DFT results

Sr₂In₂O₅ (Ima2), fixed Ba₂In₂O₅ cell | optB88-vdW | electron effective mass m*: 0.25 m₀
beta-Lu₂Si₂O₇, -1% biaxial strain parallel to (010) | PBEsol | a: 6.678 angstrom | unit cell dimension b: 8.933 angstrom | c-axis lattice parameter: 4.693 angstrom | density: 6.284 g/cm3 | average nearest-neighbor distance ⟨dNN⟩: 1.735 angstrom | shortest Si nearest-neighbour distance: 1.627 angstrom [experimental value: Lu2Si2O7 (C2/m): a = 6.762, b = 8.835, c = 4.711 Å (293 K, X-ray diffraction, on the paper's own axes); unstrained Lu2Si2O7 (thortveitite type, monoclinic, C2/m): density 6.23 g/cm³]
NaLiSe (P4/nmm) | PBEsol | electron effective mass m*: 0.25 m₀
Sr₂Mn₃Au₆ (C2/c) | PBE | calculated lowest unoccupied minus highest occupied band energy on the Brillouin-zone sampling grid (can exceed the band gap, 0 if smaller than 0.1 eV): 0.00 eV
In₂GaSbAs₂ (P3m1) | MACE-MPA-0 (machine-learned potential) | enthalpy of formation: -0.18 eV/atom
LaCeNiO4 (I4mm), +3% biaxial strain in the (001) plane | PET-OMat-S (machine-learned potential) (remark: doubtful: it relaxed to a cell whose proportions differ from the given one's by over 8%) | strain energy per atom: 14.24 meV per atom | ⟨σ∥⟩ (tension positive): 5.424 GPa
TaNb₂Mo₃Co₇ (R3m) | PBE | net magnetic moment μ: 0.03 μ_B/atom
HfSiC₂ (P3m1), -3% biaxial strain parallel to (0001) | PBE | strain along the (0001) plane normal: 1.480 %
Ta3Mn4C7 (Cmcm) | PBE | net magnetic moment μ: 0.15 μ_B/atom
Cd₃S₂Te (C2/m), +2.25% [010]/[100] shear strain | MACE-MPA-0 (machine-learned potential) | strain energy per atom: 0.526 meV per atom | shear stress σs: 0.419 GPa
Zn₇SnS₄Se₄ (Cmmm) | PBEsol | enthalpy of formation: -0.46 eV/atom
MoReS₂Se₂ (P6̄m2) | PBE+D3(BJ) | V/N: 18.0 Å³ per atom
Hf₂TiRuN₄ (Pmmm), at 4 GPa | PET-OMat-S (machine-learned potential) | V/N: 10.6 Å³ per atom
Cd₅Hg₃Te₈ (Pm), 46% unlike-species pairs, Pm ordering | LDA | energy difference ΔE with respect to the Pm arrangement having 33% dissimilar-atom pairs: 0.417 meV per atom
WNi (P4/mmm) | r2SCAN (remark: without LO-TO splitting) | highest optical phonon frequency at Γ: 224 cm^-1
rocksalt HfC (Fm3̄m) | PBEsol | Hill-averaged Poisson ratio: 0.197 | polycrystalline longitudinal sound velocity: 6.299 km/s | transverse elastic wave velocity in the polycrystal: 3.868 km/s | Debye temperature ΘD from the average sound velocity: 552.0 K [experimental value: Poisson's ratio 0.18 (cubic), Debye temperature 549 K (NaCl type, calorimetric)]
WMoO₄ (Cm) | PBE+D3(BJ) | wavenumber of the lowest-lying optical phonon at the Brillouin zone centre (negative if imaginary): 191.0 cm^-1 | average high-frequency dielectric constant: 9.354 | static refractive index n(0) averaged over directions: 3.058
PbWO₅ (Amm2) | HSE06 | calculated energy band gap: 1.82 eV
VO₂(R), under biaxial strain of +1% in the (001) plane, other dimensions fixed | SCAN (remark: doubtful) | density of states within about 0.2 eV of the Fermi energy: 0.873 states/eV per atom
FeTe, sheet | PBE | a: 3.619 angstrom | average nearest-neighbor distance ⟨dNN⟩: 2.570 angstrom | out-of-plane distance between the outermost atoms: 3.681 angstrom
Cs₄Ge₃S₃ (Fmm2), at 1 GPa | revTPSS | density of states within about 0.2 eV of the Fermi energy: 0.265 states/eV per atom
Cd₆HgTe₇ (R3m) | PET-OMAD-S (machine-learned potential) | V/N: 34.3 Å³ per atom
CuS2 (Cmcm), at 20 GPa | rev-vdW-DF2 | V/N: 13.1 Å³ per atom [experimental value: CuS2 (P21) at ambient pressure: volume 15.46 Å³/atom (293 K, diffraction)]
HfW₃N₄ (Cmmm) | PBE | V/N: 10.6 Å³ per atom